crystal; symmetry; case; functional; remark; result; experiment
Se2 Zr1; -; two-dimensional structure; DFT-PBEsol; without LO-TO splitting; maximum zone-center phonon frequency (no LO-TO splitting) 257 cm-1; -
Cs2 F12 Ni3 Sn1; R-3m, No. 166; -; DFT (r2SCAN); -; magnetic moment per atom 0.11 Bohr magnetons per atom; -
In1 O3 Sc1; Cm, No. 8; -; mBJ; -; CBM effective mass 0.44 mₑ; -
Na3Bi; Fm-3m; -; DFT (r2SCAN); without LO-TO splitting; maximum zone-center phonon frequency (no LO-TO splitting) 162 cm-1; -
Ca3 O9 Sn1 Ti2; Cmmm, No. 65; -; LDA+U; -; cell volume per atom 11.8 Å³/atom; -
Cl6 La1 Pr1; P-6, No. 174; +0.8% (0001) biaxial strain; PET-OMat-S (machine-learned potential); -; cell volume per atom 27.2 Å³/atom; -
Hf1 S3 Se3 W2; -; two-dimensional structure, biaxial in-plane strain ε = +1.5%; DFT-PBEsol; without LO-TO splitting; maximum zone-center phonon frequency (no LO-TO splitting) 398 cm-1; -
As7 Ga5 In2; P1, No. 1; ε_biax = +2.4% in the (100) plane, all other strains zero; PET-MAD-S 1.6 (machine-learned potential); -; "elastic strain energy 12.46 meV atom⁻¹; mean in-plane stress (negative in compression) 3.191 GPa"; -
Br2 O11 Te6; Cmcm, No. 63; -; rev-vdW-DF2; -; computed lowest direct band-gap energy E_dir 2.648 eV; -
Ge1 Sc4 Te7; P-3m1, No. 164; -; rVV10; -; lowest ω_opt(Γ) (< 0 if imaginary) 16.21 cm-1; -
Ag4 Cl3 F1; P4/mmm, No. 123; -; SevenNet-0 (machine-learned potential); -; cell volume per atom 20.9 Å³/atom; -
rock-salt YBi; Fm-3m, No. 225; -; DFT-PBE; -; B0 55 GPa; -
tetragonal SrTiO3; I4/mcm; +2% uniaxial strain along [001]; DFT-PBEsol; -; computed E_gap 2.00 eV; SrTiO3 (perovskite, I4/mcm): band gap 3.25 eV (single crystal, 8 K, time-gated photoluminescence)
GeO2; C2221; -; DFT-PBE; -; cell volume per atom 17.0 Å³/atom; GeO2 (P42/mnm): volume 9.21 Å³/atom (diffraction)
Cu1 Pd5 Sn2; Pmm2, No. 25; -; MACE-MPA-0 (machine-learned potential); -; formation enthalpy -0.45 eV/atom; -
C2 Si1 Zr1; P3m1, No. 156; -; DFT (r2SCAN); doubtful; CBM effective mass 0.76 mₑ; -
HfZr4O10; I4/m; -; DFT (LDA); doubtful; hole effective mass mh* harmonically averaged over directions 0.709 mₑ; -
Cr1 Mo1 O6; -; two-dimensional structure; DFT (LDA); doubtful; VBM depth below vacuum 8.77 eV; -
GeHfO4; P21/c; -; MACE-MPA-0 (machine-learned potential); -; "shear modulus (VRH average) 98.11 GPa; Young's modulus (Voigt–Reuss–Hill average) 250.2 GPa; Poisson's ratio (Voigt–Reuss–Hill average) 0.275; longitudinal wave velocity of the polycrystalline aggregate 6.349 km/s; vt (polycrystal) 3.538 km/s; ΘD (elastic) 525.3 K"; -
Co1 Mn1 O7 V2; C2, No. 5; ε_[010] = -1.5%, uniaxial; DFT-PBEsol; -; cell volume per atom 11.7 Å³/atom; -
ordered Mg0.2Zn0.8O; C2/m, No. 12; ε_biax = -1.5% in the (001) plane, all other strains zero; DFT (r2SCAN); -; "elastic strain energy 6.039 meV atom⁻¹; mean in-plane stress (negative in compression) -6.952 GPa"; -
Mg7 Pb1 Se6 Te2; Amm2, No. 38; ε_[001] = -1.2%, uniaxial; DFT-PBEsol; -; "hole effective mass mh* harmonically averaged over directions 2.172 mₑ; elastic strain energy 0.231 meV atom⁻¹; uniaxial stress (+ tensile, − compressive) -0.207 GPa"; -
tetragonal GeS2; I-42d, No. 122; -; DFT-PBE; doubtful: it relaxed to a cell whose proportions differ from the given one's by over 8%; cell volume per atom 25.5 Å³/atom; volume 22.88 Å³/atom (diffraction)
ordered Hf0.75Zr0.25O2; P-42m, No. 111; ε_biax = +2% in the (001) plane, all other strains zero; LAK; -; computed lowest direct band-gap energy E_dir 4.878 eV; -